Compound & Symmetry & System & measured & Method & Theoretical Eg^dir [eV] \\
\hline
SnGe₃Se₄ & Pm & biaxially strained by -0.75% in the (001) plane & - & rev-vdW-DF2 & 0.769 \\
LiAgTaNbO6 & R3 & +2% uniaxial strain along [1-100], other dimensions held & - & HSE06@PBE & 4.120 \\
tetragonal CsAuCl3 perovskite & I4/mmm & +2.4% uniaxial strain along [001] & - & GLLB-SC & 1.069 \\
Na₈Ti₃SnO₁₂ & C2 & P = 4 GPa & - & r2SCAN+D3(BJ) & 3.597 \\
Sc₂S₂Se & I-4m2 & P = 6 GPa & - & PBE0 & 1.802 \\
LaYO₃ & P3m1 & - & - & PBE0@PBE & 7.073 \\
Y₂GeSiO₇ & Cm & uniaxially strained by -1.5% along [001] & - & HSE06@PBE & 6.280 \\
In₃Al₂P₅ & I-4m2 & - & In3Al2P5 (alloy, P63mc): band gap 2.23 eV (nanostructure, 300 K, photoluminescence) & DFT-PBEsol & 1.208 \\